Simulation summary

Q: What does DFT (LDA) give for cubic RbCaF3?
A: The c33 is 142 GPa, the c44 is 20.1 GPa and the c66 is 20.1 GPa.

Task: estimate the rVV10 result for skutterudite LaRu4Sb12.
Answer: c33 174 GPa, c44 36.3 GPa and c66 36.3 GPa

Q: What does optB88-vdW give for face-centered cubic Ir?
A: The c33 is 569 GPa, the c44 is 244 GPa and the c66 is 244 GPa.
Experiment gives Ir (Fm-3m) a C44 of 256 GPa (single crystal, 300 K).

Task: estimate the LAK result for andradite (Ca3Fe2Si3O12).
Answer: c33 278 GPa, c44 80.5 GPa and c66 80.5 GPa
When Ca3Fe2Si3O12 (Ia-3d) is measured, the C44 is 85 GPa (andradite, garnet, single crystal, 298 K, 96 mol% andradite).

Task: estimate the BLYP result for hcp Ho [P63/mmc].
Answer: c33 80.4 GPa, c44 24.9 GPa and c66 25.0 GPa
Experimentally, it has a C33 of 81.1 GPa (hcp, 300 K) and a C44 of 25.9 GPa (295 K, measured values compiled by Hearmon).

Task: estimate the revPBE result for NaCl-type BaO.
Answer: c33 102 GPa, c44 36.0 GPa and c66 36.0 GPa
In the lab, it shows a C44 of 34.4 GPa (cubic, single crystal, 298 K).

Task: estimate the DFT (LDA) result for B3 BeTe.
Answer: c33 105 GPa, c44 53.2 GPa and c66 53.2 GPa

Q: What does hybrid DFT (HSE06) give for filled skutterudite CeFe4P12?
A: The c33 is 368 GPa, the c44 is 136 GPa and the c66 is 136 GPa.

Task: estimate the rVV10 result for antifluorite Mg2Ge.
Answer: c33 104 GPa, c44 41.2 GPa and c66 41.2 GPa
As measured, it has a C44 of 46.5 GPa (sound velocities).

Task: estimate the DFT (PBE) result for K [Im-3m].
Answer: c33 4.1 GPa, c44 2.7 GPa and c66 2.7 GPa
When K (Im-3m) is measured, the C44 is 1.88 GPa (single crystal, 298 K, adiabatic).

Q: What does PBE+D3 give for Ni3P [I-4]?
A: The c33 is 298 GPa, the c44 is 69.3 GPa and the c66 is 87.1 GPa.

Q: What does LAK give for B31 NiSi?
A: The c33 is 235 GPa, the c44 is 116 GPa and the c66 is 131 GPa.

Q: What does vdW-DF3-opt2 give for rock-salt PbSe [Fm-3m]?
A: The c33 is 134 GPa, the c44 is 16.7 GPa and the c66 is 16.7 GPa.
Measurements on PbSe (Fm-3m) find a C44 of 15.53 GPa (cubic, single crystal, 298 K).

Q: What does optB88-vdW give for α-MoSi2?
A: The c33 is 464 GPa, the c44 is 181 GPa and the c66 is 178 GPa.
Experiment gives it a C33 of 514.5 GPa, a C44 of 207 GPa (C11b, single crystal, 0 K values) and a C66 of 193.6 GPa.

Q: What does vdW-DF3-opt2 give for Tl3AsSe3 [R3m]?
A: The c33 is 32.9 GPa, the c44 is 7.8 GPa and the c66 is 7.3 GPa.
Measurements on Tl3AsSe3 (R3m) find a C33 of 37.2 GPa (acoustic velocity) and a C44 of 8.15 GPa (acoustic velocity).

Q: What does vdW-DF3-opt2 give for cubic SrTiO3 [Pm-3m]?
A: The c33 is 342 GPa, the c44 is 115 GPa and the c66 is 115 GPa.
In the lab, it shows a C44 of 123.6 GPa (cubic, single crystal).